Ba2BiTaO6 (C2/m) was studied in HSE06@PBE, where its calculated min. direct gap equals 3.693 eV. In experiments on Ba2BiTaO6 (R-3), the band gap is 3.2 eV (film, 40 nm, optical absorption).

Ta2O5 (Cmmm) was studied in BLYP, where its calculated min. direct gap equals 2.698 eV. In experiments on Ta2O5 (Amm2), the band gap is 4.0 eV (powder, diffuse reflectance).

Within DFT-HSE06, Cd3S2Se (Imm2) is found to have a calculated min. direct gap of 1.854 eV.

Within WC, ordered BiSbSe1.5Te1.5 (Cm) is found to have a calculated min. direct gap of 0.651 eV.

Within DFT-r2SCAN, a (11-20) slab of ordered Ga0.4Al0.6As (Cm) (4.0 Å thick) is found to have a calculated min. direct gap of 2.311 eV.

Within DFT (LDA), a (100) slab of ordered Sn0.5Si0.5O2 (P-42_1m) (9.1 Å thick) is found to have a calculated min. direct gap of 1.620 eV.

An ultrathin sheet of HfSSe (P3m1) (layer count 2) was studied in PBE0@PBE, where its calculated min. direct gap equals 3.229 eV.

rocksalt CaSe was studied in DFT (LDA), where its calculated min. direct gap equals 2.908 eV. Experiment gives it a smallest direct gap of 4.9 eV (NaCl structure, 2 K, at X).